At the DFT (LDA) level, rhombohedral In1 Si1 Te3 [R-3, #148] shows a computed electronic band gap of 0.64 eV.

At the hybrid DFT (HSE06) level, tetragonal VRuSi (vanadium ruthenium silicide) [I4mm, #107] shows a computed electronic band gap of 0.00 eV.

At the vdW-DF3-opt2 level, rhombohedral K1 La1 S1 Te1 [R3m, #160] shows a computed electronic band gap of 1.56 eV.

At the r²SCAN0 level, trigonal Hg8 Se1 Te7 [P3m1, #156] shows a computed electronic band gap of 0.51 eV.

According to GW (G0W0 from r²SCAN), 3R-MoTe2 [R3m] (+3% biaxial strain in the (0001) plane) has a computed electronic band gap of 0.71 eV. Experiment gives unstrained MoTe2 (2H (alpha), P63/mmc) a band gap of 0.96 eV (77 K, scanning tunneling spectroscopy).

According to rev-vdW-DF2, monoclinic In2 Li2 S3 Se1 [C2, #5] has a computed electronic band gap of 1.96 eV.

At the PBEsol+U+D3(BJ) level, Na5CuO4 [C2/m] shows a computed electronic band gap of 0.77 eV.

At the hybrid DFT (HSE06) level, monoclinic Al1 K1 S1 Se1 [C2, #5] shows a computed electronic band gap of 3.94 eV.

At the hybrid DFT (HSE06) level, Zn3SnSeTe3 [P4/mmm] shows a computed electronic band gap of 0.00 eV.

At the hybrid DFT (HSE06) level, cubic TiAuGa intermetallic [F-43m, #216] shows a computed electronic band gap of 0.97 eV.

According to hybrid DFT (HSE06), tetragonal Ir₃Ru intermetallic [P4/mmm, #123] has a computed electronic band gap of 0.00 eV.

At the DFT (r2SCAN) level, orthorhombic PtTe₅ (platinum telluride) [Cmmm, #65] shows a computed electronic band gap of 0.00 eV.

According to hybrid DFT (HSE06), tetragonal NiCuZnAl intermetallic [P4mm, #99] (lattice parameters set to PdCuZnAl values) has a computed electronic band gap of 0.00 eV.

At the r²SCAN+D3(BJ) level, Cs2NaAlBrF5 [I4mm] shows a computed electronic band gap of 5.09 eV.

At the HSEsol level, hexagonal Mo₃Rh₂Ni intermetallic [P-6m2, #187] shows a computed electronic band gap of 0.00 eV.

At the DFT (r2SCAN) level, Mn4S3Te [Cm] (remark: not the ground state) shows a computed electronic band gap of 0.57 eV.

According to DFT-PBEsol, orthorhombic La₃YAs₄ (lanthanum yttrium arsenide) [Cmmm, #65] has a computed electronic band gap of 0.00 eV.

According to hybrid DFT (HSE06), tetragonal H2 Se1 Sr2 [I4/mmm, #139] has a computed electronic band gap of 3.12 eV.

At the hybrid DFT (HSE06) level, triclinic Y₃ScS₈ (yttrium scandium sulfide) [P1, #1] shows a computed electronic band gap of 2.72 eV.

At the DFT (r2SCAN) level, rhombohedral Ir₃Cu intermetallic [R-3m, #166] shows a computed electronic band gap of 0.00 eV.

According to HISS, tetragonal Ca1 P1 Pd2 Sb1 [I4mm, #107] has a computed electronic band gap of 0.00 eV.

According to hybrid DFT (HSE06), orthorhombic CoGe (cobalt germanide) [Pnma, #62] (-3% biaxial strain parallel to (010), zero out-of-plane strain) has a computed electronic band gap of 0.00 eV. In experiments on unstrained CoGe (P213), the band gap is 0 eV (metallic, no gap).

At the hybrid DFT (HSE06) level, triclinic Ag2 Al1 Ga1 Se6 Zn2 [P1, #1] shows a computed electronic band gap of 1.31 eV.

At the DFT (r2SCAN) level, Cd3ZnS3Te [P3m1] (+3% biaxial strain in the (0001) plane, other dimensions held) shows a computed electronic band gap of 0.23 eV.

According to hybrid DFT (HSE06), trigonal As5 In6 N1 [P31m, #157] has a computed electronic band gap of 0.00 eV.

At the DFT (r2SCAN) level, tetragonal MgCdZn₂Te₄ (magnesium cadmium zinc telluride) [P-42m, #111] shows a computed electronic band gap of 1.76 eV.

At the HSEsol level, tetragonal ZrTiAgIn intermetallic [P4mm, #99] shows a computed electronic band gap of 0.00 eV.

According to M05-2X, CdHgZn2Te4 [Amm2] has a computed electronic band gap of 3.72 eV.

At the hybrid DFT (HSE06) level, cubic ZrV₃C₄ (zirconium vanadium carbide) [Pm-3m, #221] (lattice parameters set to ZrTa₃C₄ values) shows a computed electronic band gap of 0.00 eV.

At the DSH level, orthorhombic Ba₂CaO₃ (barium calcium oxide) [Immm, #71] shows a computed electronic band gap of 4.73 eV.

At the DFT (r2SCAN) level, wurtzite BeS (pressure: 3 GPa) shows a computed electronic band gap of 4.00 eV. Experiment gives BeS (F-43m) at ambient pressure a band gap of 5.5 eV.

At the hybrid DFT (HSE06) level, tetragonal TaV intermetallic [P4/nmm, #129] (2/2 superlattice) shows a computed electronic band gap of 0.00 eV.